Calculated properties

51R-silicon carbide, ε_biax = +1.5% in the (0001) plane
functional: MACE-MPA-0 (machine-learned potential)
V/N: 10.9 Å³ per atom
measured: unstrained SiC (51-layer polytype, R3m): volume = 10.34 Å³/atom (diffraction)

orthorhombic Sc3Y2N5 in Immm
functional: DFT-r2SCAN
V/N: 12.8 Å³ per atom

orthorhombic MoHfTi2Si4 in Pmm2
functional: PET-OMAD-S (machine-learned potential)
remark: doubtful: it relaxed to a cell whose proportions differ from the given one's by over 8%
V/N: 15.2 Å³ per atom

orthorhombic Re3B in Cmcm, at p = 6 GPa
functional: PET-OMat-S (machine-learned potential)
V/N: 12.4 Å³ per atom
measured: Re3B (Cmcm) at ambient pressure: volume = 12.21 Å³/atom (diffraction)

InGaN2 in R3m
functional: PET-MAD-S 1.6 (machine-learned potential)
V/N: 13.5 Å³ per atom

cubic Ni12Co9W2B6 in Fm-3m
functional: DFT-PBE
V/N: 9.8 Å³ per atom

rhombohedral In2NBr in R3m, at p = 2 GPa
functional: DFT-PBEsol
V/N: 22.1 Å³ per atom

Ca3Cu2FeO6 in P4/mmm, +1.5% biaxial strain in the (001) plane
functional: PET-OMat-S (machine-learned potential)
V/N: 12.5 Å³ per atom

monoclinic Al2B3N5 in C2, ε_biax = -3% in the (001) plane
functional: DFT-PBEsol
V/N: 7.2 Å³ per atom

TaNb3CN3 in Pmm2, -0.5% uniaxial strain along [001]
functional: PET-OMAD-S (machine-learned potential)
V/N: 10.8 Å³ per atom

antiperovskite lithium oxychloride
functional: DFT-PBEsol
V/N: 11.3 Å³ per atom

zinc-blende BeSe in F-43m
functional: DFT (LDA)
V/N: 16.5 Å³ per atom